According to GGA-PBEsol, HfPtSe$_2$Te$_2$ (P2/m) (at 1.5 GPa) has a mean atomic volume of 23 Å³ per atom.
At the GGA-PBEsol level, GaBAs$_2$ (R3m) (on the lattice of GaBP2) (remark: doubtful) shows a mean density of states in a window of roughly ±0.2 eV centred on E$_F$ of 0.048 states/eV per atom.
According to MACE-MPA-0 (machine-learned potential), ordered Zn$_{0.5}$Cd$_{0.5}$Ga$_{0.5}$Al$_{1.5}$O$_4$ (R3m) (+1.5% biaxial strain in the (0001) plane, other dimensions held) (remark: without LO-TO splitting) has a highest Γ-point phonon frequency of 731 cm^-1.
According to PET-MAD-S 1.6 (machine-learned potential), In$_2$AlSb$_3$ (P3m1) (-1% uniaxial strain along [11-20]) has a mean atomic volume of 33 Å³ per atom.
According to Tersoff (force field), Ge5Si3 (Cm) (-1% uniaxial strain along [010]) has a mean atomic volume of 21 Å³ per atom.
According to MACE-MPA-0 (machine-learned potential), BiMn$_2$ScO$_6$ (R3) (-0.8% biaxial strain in the (0001) plane) has a mean atomic volume of 12 Å³ per atom.
At the GGA-PBE level, a sheet of CaH2O2 (+3% biaxial strain in its plane) shows a conduction band minimum below the vacuum level of 1.3 eV.
According to PET-OMAD-S (machine-learned potential), MoSi2-type Hf$_2$Cu has a mean atomic volume of 18 Å³ per atom. In experiments on it, the volume is 18.64 Å³/atom (diffraction).